DFT results

[r²SCAN] LaPo (Fm-3m) (remark: doubtful): theoretical band gap = 0.00 eV
[HSE06+D3(BJ)] C8H18N2Te4 (C2/m), -0.75% biaxial strain in the (100) plane: theoretical band gap = 1.33 eV
[OFR2] SnSeTe (C2/m), -0.5% biaxial strain in the (100) plane: theoretical band gap = 0.00 eV
[HSE06] ordered ZrMo1.5W0.5O8 (P1), +0.5% biaxial strain in the (001) plane: theoretical band gap = 4.43 eV
[optB88-vdW] IrSn4 (P3121): theoretical band gap = 0.00 eV [measured: IrSn4 (I41/acd): band gap = 0 eV (a metal, no gap)]
[HSE06] HfSnS3Te (P3m1): theoretical band gap = 0.00 eV
[TPSSh] Rb2Sn2PBi (P3m1): theoretical band gap = 0.28 eV
[AM05] Ni2PtFe3 (Cmmm): theoretical band gap = 0.00 eV
[HSE06+D3(BJ)] C17H22B10 (P-1), at 0.5 GPa (remark: doubtful: the cell isn't fully relaxed): theoretical band gap = 2.66 eV
[HISS] Tl2Ca6O (Fm-3m): theoretical band gap = 0.00 eV
[BEEF-vdW] Pt7PdW2Mo2 (Pmm2), +0.75% biaxial strain in the (001) plane: theoretical band gap = 0.00 eV
[PBEsol0] GaIn2BSb4 (I-42m): theoretical band gap = 0.93 eV
[HSE06] NiMo2Nb (R-3m): theoretical band gap = 0.00 eV
[r²SCAN] CdCu2SiSe2Te2 (Fmm2), -0.75% biaxial strain in the (100) plane: theoretical band gap = 0.58 eV
[HSE06] AuKCl4 (C2/c): theoretical band gap = 3.15 eV
[PBEsol] akimotoite (MgSiO3) (R-3), +1.5% biaxial strain in the (11-20) plane: theoretical band gap = 5.74 eV [measured: unstrained MgSiO3 (enstatite, Pbca): band gap = 8.8 eV (300 K, normal-incidence specular reflectance)]
[PBEsol] MoZr7 (I4/mmm): theoretical band gap = 0.00 eV
[evGW0@r2SCAN] GaSrSiH (P3m1), -1.2% biaxial strain in the (10-10) plane: theoretical band gap = 1.01 eV
[r2SCAN0] K2Li4LuScSb4 (C2/m): theoretical band gap = 1.83 eV
[HSE06] Zn4CdMgO6 (P3), +3% biaxial strain in the (0001) plane, other dimensions held: theoretical band gap = 2.44 eV
[r²SCAN] Ag3Ru4Ir (P3m1): theoretical band gap = 0.00 eV
[LAK] A15 V3Si (Pm-3n), +1.5% uniaxial strain along [111]: theoretical band gap = 0.00 eV [measured: unstrained V3Si (Pm-3n): band gap = 0 eV (a metal, no gap)]
[optB88-vdW] fcc Ir (Fm-3m), +3% biaxial strain in the (110) plane, other dimensions held: theoretical band gap = 0.00 eV [measured: unstrained Ir (fcc, Fm-3m): band gap = 0 eV (a metal, no gap)]
[HSE06+D3] C6N12O16 (P2_1/c), at 1 GPa: theoretical band gap = 4.13 eV
[HSE06] YFe2GeP (I4mm): theoretical band gap = 0.00 eV
[PBEsol] NiIr4 (C2/m), at 8 GPa: theoretical band gap = 0.00 eV
[HSE06] La5As4Bi (I4/mmm): theoretical band gap = 0.00 eV
[sX-LDA] NiMnF6 (R-3): theoretical band gap = 4.10 eV
[r2SCAN-L] Al6NiCoPt2 (Pm): theoretical band gap = 0.00 eV
[GW (G0W0@HSE06)] TeF6 (Im-3m), at 6 GPa: theoretical band gap = 11.03 eV
[PBEsol] Zr3Ca4O10 (I4/mmm): theoretical band gap = 3.07 eV
[GW (G0W0@PBE)] C4Cl4S3 (P-1), at 3 GPa: theoretical band gap = 3.75 eV